GW (G₀W₀@PBEsol) predicts that H2CdO2 (P-3m1) has a theoretical smallest direct gap of 3.805 eV.
PBE0@PBE gives KF (Fm-3m) (-1.5% isotropic strain within the (001) plane) a theoretical smallest direct gap of 9.283 eV. Measurements on unstrained KF (Fm-3m) find an optical gap of 9.8 eV (lowest absorption peak).
GGA-PBEsol gives rock-salt LiBr (Fm-3m) a theoretical smallest direct gap of 4.998 eV. When it is measured, the band gap is 7.6 eV.
HSE06@PBE gives GeS (R3m) (remark: doubtful: the step to a band edge, which was taken from another method's bands, may not hold here) a theoretical smallest direct gap of 0.210 eV. Experimentally, GeS (Pnma) has a smallest direct gap of 1.6 eV (single crystal, room-temperature absorption).
GGA-PBEsol gives antifluorite Na2Se (Fm-3m) a theoretical smallest direct gap of 2.010 eV.
GLLB-SC gives Zn3STe2 (I-4m2) a theoretical smallest direct gap of 1.935 eV.
HSE gives antifluorite Li2O ([001], [110] shear strain component = +0.75%) a theoretical smallest direct gap of 7.125 eV.
LDA (VWN) gives CaZn2P2 (P-3m1) (uniaxial [0001] strain of -1%) a theoretical smallest direct gap of 0.867 eV.
HSE predicts that BAl2P2As (P3m1) has a theoretical smallest direct gap of 2.032 eV.
HSEsol gives InAlN2 (P3m1) a theoretical smallest direct gap of 1.697 eV. Experiment gives Al0.5In0.5N (alloy, wurtzite, P63mc) an optical gap of 2.56 eV (film, sputtered on sapphire, degenerate n-type 10^20-10^21 cm-3, Burstein-Moss shifted).
GGA-PBEsol gives zinc-blende CdSe (F-43m) (at 4.5 GPa) a theoretical smallest direct gap of 0.617 eV. Measurements on CdSe (zincblende, F-43m) at ambient pressure find a band gap of 1.7 eV (300 K).
SCAN gives zincblende CdTe (F-43m) (ε_biax = +1.5% in the (001) plane, all other strains zero) a theoretical smallest direct gap of 0.894 eV. As measured, unstrained CdTe (cubic, F-43m) has a band gap of 1.44 eV (direct).
TPSS predicts that GaBNP (P3m1) (+2.4% isotropic strain within the (0001) plane) has a theoretical smallest direct gap of 0.365 eV.
HSE gives CuAu-ordered GaAlN2 (P-4m2) (+2.4% biaxial strain in the (001) plane, other dimensions held) a theoretical smallest direct gap of 3.808 eV.
r²SCAN+D3(BJ) gives B1 MgS a theoretical smallest direct gap of 4.832 eV.
HSE06@PBE gives O3-NaRhO2 a theoretical smallest direct gap of 3.276 eV. Experiment gives it a band gap of 1.8 eV (298 K, UV-vis diffuse reflectance).
GGA-PBE gives B2NP (P3m1) a theoretical smallest direct gap of 1.093 eV.
PBE0@PBE predicts that AlBN2 (R3m) has a theoretical smallest direct gap of 5.997 eV.
GW (G₀W₀@PBEsol) predicts that OsAl2 (I4/mmm) (+0.5% isotropic strain within the (110) plane) has a theoretical smallest direct gap of 1.861 eV.
GW (G₀W₀@PBE) gives SrAlSiH (P3m1) (-0.75% biaxial strain in the (0001) plane) a theoretical smallest direct gap of 1.703 eV.
GW (G₀W₀@PBE) predicts that InB3N4 (P-43m) (-0.75% isotropic strain within the (001) plane) has a theoretical smallest direct gap of 4.528 eV.
HSE gives SiGe (P-6m2) (-1.2% isotropic strain within the (10-10) plane) a theoretical smallest direct gap of 1.014 eV.
r²SCAN predicts that Ge3Si (P-4m2) (-1.5% isotropic strain within the (001) plane) has a theoretical smallest direct gap of 0.940 eV.
PBE0@PBE gives Li3Sb (Fm-3m) (at p = 3 GPa) a theoretical smallest direct gap of 4.192 eV. Experiment gives Li3Sb (Fm-3m) a smallest direct gap of 3.1 eV (film, optical).